| Crystal | Space group | Case | lab value | Theory | Remark | Result |
|---|---|---|---|---|---|---|
| K2TiF6 | P63mc | - | - | r2SCAN | - | calculated band gap 5.54 eV |
| thorium digermanide | P6/mmm, No. 191 | - | - | r2SCAN+rVV10 | - | energy of formation -0.56 eV per atom |
| TaSeS | P3m1, No. 156 | - | - | rev-vdW-DF2 | - | barrier to sliding 1.28 meV/Å²; barrier to sliding, at the harder gap if there are two 1.58 meV/Å² |
| PtNiO4 | P2/c, No. 13 | - | - | r2SCAN+rVV10 | - | energy of formation -0.74 eV per atom |
| Ti2B2C | R-3m, No. 166 | - | - | PBEsol | - | net moment 0.00 μB per atom |
| InAs with 47% GaAs, doped with 10^16.1 cm⁻³ Mg, grown at 750 °C with anion share 0.2 and 10^−1 bar of hydrogen, annealed at 400 °C | - | - | - | VASP (PBEsol) | - | log10 of the holes per cm³ 18.05; acceptor level 0.0173 eV; supersaturation -0.892 eV |
| Mg3Rh8In4Sn3 | Cmmm | - | - | r2SCAN | - | density 9.36 g/cm³; energy above competing phases 67 meV/atom; cohesive energy 4.30 eV/atom; states at Fermi level 0.34 per eV per atom |
| β-strontium bromide | Fm-3m, No. 225 | - | SrBr2 (P4/n): volume = 32.22 Å³/atom (diffraction) | r2SCAN | - | volume 33.8 Å³ per atom |
| tungstenite (tungsten disulphide) | P63/mmc, No. 194 | - | volume = 17.68 Å³/atom (diffraction) | r2SCAN+rVV10 | - | volume 18.1 Å³ per atom |
| (10-11)-oriented Au2LaBaGe2 surface | P-3m1, No. 164 | - | - | PBE | - | surface energy 0.83 J/m² |
| RhAsO4 | I41md | - | - | r2SCAN+rVV10 | - | net moment 0.00 μB per atom |
| PbRu2Er2 | Cmmm, No. 65 | - | - | r2SCAN | 4f moments left out; the magnetic order is undecided | largest atomic moment 0.31 μB; magnetisation 0.00 T; size of the spin polarisation at Fermi level 0.0 %; lead of parallel spins over the best other order -3 meV per magnetic atom |
| TaCaB4 | P6/mmm, No. 191 | - | - | r2SCAN | - | mean surface energy of the equilibrium shape 2.09 J/m²; flatness of the equilibrium shape 1.35; elongation of the equilibrium shape 1; sphericity of the equilibrium shape 0.93; formation energy of a 5 nm particle -0.421 eV per atom |
| BeSi2O5 | Ccc2, No. 37 | - | - | DD-r2SCANH | - | calculated band gap 10.23 eV |
| CuNF | R-3m, No. 166 | - | - | r2SCAN+D4 | - | volume 13.9 Å³ per atom |
| (01-15)-oriented MoTiLi2O6 surface | R3, No. 146 | - | - | band alignment in G0W0 (on r2SCAN's bands) | - | ionisation energy by G0W0 8.34 eV; electron affinity by G0W0 at the most stable face 4.12 eV |
| Nb-doped (10^20.66 cm⁻³) WS2 alloyed with 50% WSe2 and grown at 1000 °C with an anion share of 0.7 | - | - | - | VASP (PBEsol with hybrid band edges) | - | log10 of the holes per cm³ 20.66; log10 of the solubility per cm³ 20.58; supersaturation 0.0526 eV |
| (10-11)-oriented Cu3La2As3 surface | P6322, No. 182 | - | - | r2SCAN | - | surface energy 0.74 J/m² |
| GdFeO3-type PaNaO3 | - | - | - | r2SCAN | - | volume 14.5 Å³ per atom |
| BN: monolayer hexagonal BN with 2 N removed, structure 139919 | - | - | - | Our DFT code (PBEsol) | - | energy from the start -3.37 eV |
| scandium aluminate | P63/mmc, No. 194 | - | - | evGW0 from r2SCAN | - | least direct gap by evGW0 7.67 eV |
| InTi2B2 | P-6m2, No. 187 | - | - | r2SCAN | - | volume 12.9 Å³ per atom |
| LaAgPb | P-62m | - | - | r2SCAN | - | net moment 0.00 μB per atom |
| HfO2 with an O vacancy on a threefold site next to Sn (Δμ(O) = −3 eV) | - | - | - | HSE06 | - | depth of the first electron 2.30 eV; relaxation energy of the first electron 1.68 eV; correlation energy U -0.621 eV; binding energy 0.417 eV |
| NbO5N | P21/m, No. 11 | - | - | r2SCAN+rVV10 | - | calculated band gap 2.92 eV |
| (010)-oriented AlNi4Sr surface | Cmmm, No. 65 | treated as non-magnetic | - | r2SCAN | - | surface energy 1.57 J/m² |
| Be4TeSe3 | I-42m, No. 121 | - | - | vdW-DF-cx | - | calculated band gap 2.25 eV |
| GaSb (dopant: Zn, doping density: 10^20.15/cm³, growth: 700 °C at anion share 1) | - | - | - | VASP (PBEsol) | in holes, at the solubility limit | log10 of the doping limit per cm³ 20.81 |
| MgO: MgO with 2 B and 1 H added, and 3 Mg removed, in charge state −2, structure f13080 | - | - | - | r2SCAN | - | energy from the start -3.79 eV |
| Hg5Hf8C7 | R-3m, No. 166 | - | - | r2SCAN+rVV10 | - | energy of formation -0.82 eV per atom |
| cassiterite (stannic oxide) | - | - | - | PET-MAD corrected by r2SCAN, by classical dynamics | an upper limit | log10 of O's tracer diffusion coefficient (or its upper limit) at 1200 K with 2% of its sites empty, in dynamics under a potential corrected by DFT -8.22 cm²/s; log ionic conductivity of O (or its upper limit) at 1200 K with 2% of its sites empty -2.56 log₁₀ of S/cm |
| K4In2O3 | C2/m | - | - | HSE06 | - | calculated least direct gap 1.19 eV |